compound & symmetry & system & method & remark & average volume per atom [Å³ per atom] & expt. \\
\hline
C$_{3}$Hf$_{2}$NTi$_{2}$ & R3m & P = 3 GPa & DFT-PBE & - & 11.1 & - \\
2H-CuGaO2 & P63/mmc & -1.5% biaxial strain in the (0001) plane & PBEsol+D3(BJ) & - & 10.7 & unstrained CuGaO2 (R-3m): volume = 11.32 Å³/atom (diffraction) \\
Pd$_{3}$Rb$_{2}$Se$_{4}$ & Fddd & -1% [010] uniaxial strain & PET-MAD-S 1.6 (machine-learned potential) & - & 27.2 & - \\
GeO$_{4}$Sn & Cmmm & (010) biaxial strain, ε = +1.5% & DFT-PBE & - & 11.5 & - \\
CGe$_{4}$Si$_{4}$Sn & R3m & P = 9 GPa & DFT-PBE & - & 19.1 & - \\
MoO$_{6}$W & P4cc & (001) biaxial strain, ε = -0.75% & PET-OMat-S (machine-learned potential) & - & 13.9 & - \\
Mo$_{3}$Ta$_{5}$ & R32 & - & DFT-r2SCAN & - & 17.5 & - \\
CoMnNi$_{2}$ & Pmmm & -2.4% [100] uniaxial strain & DFT-PBEsol & - & 10.5 & - \\
CGe$_{2}$PbSi$_{2}$ & P3m1 & - & PET-MAD-S 1.6 (machine-learned potential) & - & 20.5 & - \\
Cu$_{3}$Ni$_{2}$ & C2/m & (100) biaxial strain, ε = +0.75% & DFT-PBE & - & 11.5 & - \\
gray tin (Sn) & - & - & WC & - & 35.5 & volume = 34.19 Å³/atom (diffraction) \\
AlSb$_{2}$Ti & P$\bar{4}$m2 & - & WC & - & 29.8 & - \\
Ag$_{4}$KO$_{4}$Sc & I$\bar{4}$m2 & - & DFT-PBEsol & - & 15.2 & - \\
Ga$_{10}$HfMn$_{2}$Sr & Pmmm & (001) biaxial strain, ε = +1.2% & MACE-MPA-0 (machine-learned potential) & - & 18.6 & - \\
CaClMoTe$_{2}$ & I$\bar{4}$m2 & - & PET-OMat-S (machine-learned potential) & doubtful: it relaxed to a cell whose proportions differ from the given one's by over 8% & 31.5 & - \\
N$_{2}$VZr & R$\bar{3}$m & - & DFT (LDA) & - & 9.9 & - \\
hexagonal-diamond Ge & P6$_{3}$/mmc & - & DFT (LDA) & - & 21.8 & Ge (Fd-3m): volume = 22.64 Å³/atom (298 K, diffraction) \\
Co$_{7}$Cu$_{3}$ & Amm2 & -1% [010] uniaxial strain & MEAM (force field) & - & 11.4 & - \\
F$_{6}$NbScZr$_{2}$ & Amm2 & - & rVV10 & doubtful: the cell's symmetry or starting geometry may have kept it from a lower structure & 15.8 & - \\
CdHgTe$_{2}$ & P$\bar{4}$m2 & - & r2SCAN+D3(BJ) & - & 34.8 & - \\
PbCdSe2 & R3m & - & rev-vdW-DF2 & - & 30.3 & - \\
Lu$_{3}$O$_{16}$ScV$_{4}$ & C222 & - & PBE+U & - & 12.8 & - \\
CuAu-I ordered InGaAs2 & P-4m2 & - & revPBE & - & 27.2 & - \\
β-PtTi & - & - & SevenNet-l3i5 (machine-learned potential) & - & 16.1 & volume = 16.26 Å³/atom (diffraction) \\